Computed values

crystal, symmetry, system, observed, functional, remark, result
ScPb2NbO6, Amm2, -, "ScPb2NbO6 (alloy, Pm-3m): band gap = 3.2 eV (optical absorption edge)", DFT (PBE), -, calculated energy gap 2.86 eV
Pt-Ni-Cu compound Pt2NiCu9, P4/mmm, "+3.6% shear, axes [001] and [100]", -, PET-OMAD-S (machine-learned potential), -, strain-induced change in total energy 4.373 meV atom⁻¹; τ 3.258 GPa
TaRuC2 (tantalum ruthenium carbide), P4/mmm, -, -, PET-OMat-S (machine-learned potential), without LO-TO splitting, highest optical phonon frequency at Γ 566 cm^-1
Cu2TiWO6, R3, -, -, PET-OMAD-S (machine-learned potential), doubtful, cell volume per atom 10.3 Å^3/atom
KI3, I4/mmm, -, -, DFT-LDA, doubtful: it relaxed to a cell whose proportions differ from the given one's by over 8%, electronic density of states near the Fermi level (within about 0.2 eV) 0.588 states/eV per atom
ordered Hf0.5Zr0.5O2, P-4m2, uniaxial strain ε = -0.8% along [110], -, DFT (PBEsol), -, softest optical mode frequency at q = 0 (negative if unstable) 101.5 cm^-1; ⟨ε∞⟩ 5.363; static refractive index n(0) averaged over directions 2.316
HfTiN2Cl2, Pmm2, -, -, PBE+D3(BJ), -, cell volume per atom 17.8 Å^3/atom
GeZrSi2O8, I-4m2, -, -, PBE0@PBE, -, calculated lowest direct bandgap 3.959 eV
Fe-Ir-Pt-Ni compound FeIr3PtNi3, P-4m2, -, -, DFT (PBEsol), -, cell volume per atom 12.5 Å^3/atom
ordered Mg0.5Zn0.5O, Pm, under biaxial strain of +1% in the (001) plane, -, rigid-ion Morse (force field), -, cell volume per atom 9.4 Å^3/atom
MgSn2O5 (magnesium tin oxide), Cmcm, at p = 5 GPa, -, HSE06 hybrid DFT, -, calculated energy gap 3.71 eV
Al3B5N8, P3m1, -, -, DFT-LDA, doubtful: it includes the strain energy of another functional's geometry, E_form -0.84 eV atom⁻¹
Li-Cd-Au-Sn compound LiCdAuSn, F-43m, -, -, DFT (PBEsol), doubtful, average band velocity magnitude at EF 10.19 10⁵ m/s
TlNaSn2I6 (thallium sodium tin iodide), P4/mmm, -, -, DFT (PBEsol), -, cell volume per atom 45.4 Å^3/atom
wurtzite aluminum phosphide, -, uniaxial strain ε = +3% along [1-100], -, r2SCAN+D3(BJ)-ATM, -, cell volume per atom 20.7 Å^3/atom
CuAlC2O6, R-3, under biaxial strain of -0.75% in the (0001) plane, -, DFT (PBEsol), -, cell volume per atom 8.9 Å^3/atom
Fe3CoB4 (iron cobalt boride), Pm, -, -, DFT (PBE), doubtful: it includes the strain energy of another functional's geometry, E_form -0.34 eV atom⁻¹
Ag-Cu-Au compound AgCu2Au, P3m1, -, -, DFT (PBEsol), -, mass density 12.47 g cm⁻³; average nearest-neighbor distance ⟨dNN⟩ 2.585 Å; a-axis lattice constant 2.766 Å; c-axis lattice parameter 8.681 Å; average of the 12 shortest interatomic distances from the Au site 2.789 Å
ordered Hg0.5Zn0.5Se, P3m1, under biaxial strain of +0.8% in the (10-10) plane, -, HSE06 hybrid DFT, -, calculated energy gap 0.69 eV
anatase (titanium dioxide), -, "(001)-plane biaxial strain: +2%, cell clamped out of plane", "unstrained TiO2 (anatase, I41/amd): highest zone-centre phonon = 639 cm⁻¹ (powder, Raman)", DFT (PBEsol), without LO-TO splitting, highest optical phonon frequency at Γ 567 cm^-1
HfWO5, I4mm, -, -, DFT (PBEsol), without LO-TO splitting, highest optical phonon frequency at Γ 1032 cm^-1
AlB3As4, P-43m, under biaxial strain of -3% in the (001) plane, -, RPBE+D3, -, directional harmonic mean hole mass ⟨1/mh*⟩⁻¹ 0.226 mₑ; strain-induced change in total energy 20.84 meV atom⁻¹; avg. in-plane stress (+ = tension) -7.131 GPa
AuCl (gold(I) chloride), -, 2D slab, -, SCAN, -, IP 5.69 eV
Ga2AlSb3, Cm, -, -, RPBE, doubtful: it includes the strain energy of another functional's geometry, E_form -0.18 eV atom⁻¹
hcp silver, -, under biaxial strain of -1% in the (0001) plane, unstrained Ag (P63/mmc): volume = 17.81 Å³/atom (diffraction), SCC-DFTB (tight binding), -, cell volume per atom 19.2 Å^3/atom
BiNiO3, R3c, +1% biaxial strain in the (0001) plane, -, PET-OMAD-S (machine-learned potential), -, cell volume per atom 11.2 Å^3/atom
chalcopyrite silver gallium sulfide, I-42d, at p = 2 GPa, "AgGaS2 (chalcopyrite, I-42d) at ambient pressure: electronic permittivity = 5.7, refractive index = 2.32", DFT (PBEsol), doubtful, ⟨ε∞⟩ 7.555; static refractive index n(0) averaged over directions 2.749
La2LuScO6 (lanthanum lutetium scandium oxide), Pm, -, -, DFT (PBEsol), -, E_form -3.48 eV atom⁻¹
Fe-Co-Ga compound FeCoGa2, P4/mmm, -3.6% axial strain along [110] at fixed cross-section, -, DFT (PBEsol), -, net magnetization 0.09 μB/atom
Ga4P (gallium phosphide), P-43m, -, -, DFT-LDA, -, E_form 0.17 eV atom⁻¹
TaNbAsP, Pc, -0.8% biaxial strain in the (010) plane, -, DFT (PBE), -, a-axis lattice constant 4.777 Å; lattice constant b 4.840 Å; c-axis lattice parameter 6.215 Å; mass density 9.509 g cm⁻³; average nearest-neighbor distance ⟨dNN⟩ 2.549 Å; shortest Ta–neighbor distance in the first coordination shell 2.545 Å
Cd4Zn2S3Se3, P3m1, -, -, DFT (PBE), -, directional harmonic mean hole mass ⟨1/mh*⟩⁻¹ 0.306 mₑ